{"compound": "ScIn3B3", "space_group": "R3m", "system": "+3% biaxial strain in the (0001) plane", "method": "GGA-PBEsol", "V/N [Å3/atom]": 21.0}
{"compound": "TaTi2N3", "space_group": "P-6m2", "method": "MACE-MPA-0 (machine-learned potential)", "remark": "without LO-TO splitting", "top zone-centre optical mode [cm⁻¹]": 538}
{"compound": "LaBi3", "space_group": "Pm-3m", "method": "GGA-PBE", "remark": "doubtful", "⟨v_F⟩ [10⁵ m/s]": 7.847}
{"compound": "elpasolite CLLC", "space_group": "Fm-3m", "system": "sheared by +0.75% between the [001] and [110] axes", "method": "HSE06 hybrid DFT", "theoretical E_gap [eV]": 6.34}
{"compound": "Li2VNbO6", "space_group": "Fm-3m", "method": "PET-OMat-S (machine-learned potential)", "V/N [Å3/atom]": 11.5}
{"compound": "InGaN2", "space_group": "P-4m2", "method": "PBE+D3(BJ)", "lowest zone-centre optic mode frequency (negative when imaginary) [cm⁻¹]": 143.4}
{"compound": "HfSiO4", "space_group": "C2", "method": "GGA-PBE", "V/N [Å3/atom]": 23.5, "experiment": "HfSiO4 (I41/amd): volume = 10.73 Å³/atom (diffraction)"}
{"compound": "ordered Mg0.4Zn0.6O", "space_group": "Immm", "system": "under an applied pressure of 4 GPa", "method": "GGA-PBE", "unit-cell parameter a [Å]": 2.904, "lattice parameter b [Å]": 4.433, "lattice parameter c [Å]": 16.78, "mass density [g/cm^3]": 4.991, "average nearest-neighbor distance [Å]": 1.973, "mean Mg-site bond distance (CN = 8) [Å]": 2.430}
{"compound": "TaSi7C8", "space_group": "R3m", "method": "SevenNet-0 (machine-learned potential)", "remark": "without LO-TO splitting", "top zone-centre optical mode [cm⁻¹]": 826}
{"compound": "ZrTi2N3", "space_group": "P-3m1", "system": "P3m1-ordered, unlike-pair fraction 17%", "method": "GGA-PBEsol", "mass density [g/cm^3]": 6.259, "average nearest-neighbor distance [Å]": 2.151, "unit-cell parameter a [Å]": 3.060, "lattice parameter c [Å]": 14.99}
{"compound": "Pt2LiIn", "space_group": "P4/mmm", "method": "GGA-PBEsol", "lowest zone-centre optic mode frequency (negative when imaginary) [cm⁻¹]": 97.83}
{"compound": "zirconium carbide (ZrC)", "space_group": "Fm-3m", "system": "lattice fixed to that of TaC", "method": "GGA-PBEsol", "incompressibility [GPa]": 413, "experiment": "unstrained ZrC (cubic, Fm-3m): bulk modulus = 223 GPa (293 K, polycrystal average from single-crystal data)"}